Simulation summary

BiRuF6 in R-3 by r2SCAN => volume 15.1 Å³ per atom
Pt2Ga3 in P-3m1 by r2SCAN => volume 16.4 Å³ per atom; vs observed: volume 15.95 Å³/atom (diffraction)
Zn3ZrSb8O17 in P1 by r2SCAN+rVV10 => volume 15.0 Å³ per atom
ScHfInN in P-3m1 by PBEsol => volume 16.6 Å³ per atom
Ba12Ni11O33 in R32 by r2SCAN+U => volume 13.7 Å³ per atom
ReTcB4 in Pmm2 by r2SCAN => volume 9.1 Å³ per atom
ScHfCu4 in P4/mmm by PBEsol => volume 14.6 Å³ per atom
Ga3GeSbAs2 in Pmn2_1 by r2SCAN+rVV10 => volume 24.1 Å³ per atom
Cs5TlSc2(BO3)4 in P-1 by r2SCAN => volume 19.0 Å³ per atom
PtTiO4 in Pnma by r2SCAN => volume 12.4 Å³ per atom
CaLa2Th(BO3)4 in P-1 by r2SCAN => volume 12.0 Å³ per atom
PbGeS2 in P21/c by r2SCAN+rVV10 => volume 23.8 Å³ per atom